compound; symmetry; case; functional; remark; result; measured
Mg2GaBiO6; R3, rhombohedral; under biaxial strain of -1.5% in the (10-10) plane; GW (G₀W₀@HSE06); -; theoretical minimum direct band gap 3.698 eV; -
Fr2CuAgO4; Amm2, orthorhombic; uniaxial ε_[100] = +3%, ε⊥ = 0; HSE06 hybrid DFT; -; "theoretical minimum direct band gap 3.019 eV; total energy per atom referenced to zero strain 9.763 meV/atom; uniaxial stress (tension positive) 4.174 GPa"; -
AlB4P3As2; R3m; at 1.5 GPa; HSE06 hybrid DFT; -; theoretical minimum direct band gap 2.511 eV; -
ferroelectric LiNbO3; -; -; MN12-SX; -; theoretical minimum direct band gap 5.429 eV; smallest direct gap = 4.12 eV (optical absorption)
Sr4BeCdP2As2; Pm, monoclinic; -; HSE06 hybrid DFT; -; "theoretical minimum direct band gap 1.043 eV; directionally averaged hole effective mass (harmonic mean) 0.229 m_e"; -
cristobalite-type AlPO4; I-4; -1% biaxial strain in the (001) plane; DFT-LDA; -; theoretical minimum direct band gap 5.708 eV; -
Cu2CdSnSSe3; Cm, monoclinic; under uniaxial strain of +1% in the [010] direction; r2SCAN meta-GGA; doubtful: the gap is so narrow that the bands may be crossed or inverted; theoretical minimum direct band gap 0.056 eV; -
Hf2TiSe6; R-3, rhombohedral; -; HSE06+D3(BJ); -; theoretical minimum direct band gap 1.270 eV; -
ordered In0.8Al0.2N; I-4m2, tetragonal; -; HSE06 hybrid DFT; -; theoretical minimum direct band gap 1.062 eV; -
Na3InI2Cl4; P-1, triclinic; -; DFT-LDA; -; theoretical minimum direct band gap 1.870 eV; -
Cs2AuBr; R-3m, rhombohedral; with the lattice vectors of Cs2AuCl; r2SCAN meta-GGA; -; theoretical minimum direct band gap 3.478 eV; -
ScIn3AlN5; R3m; +3% uniaxial strain along [1-100]; HSE06 hybrid DFT; -; "theoretical minimum direct band gap 1.376 eV; total energy per atom referenced to zero strain 6.776 meV/atom; uniaxial stress (tension positive) 5.164 GPa"; -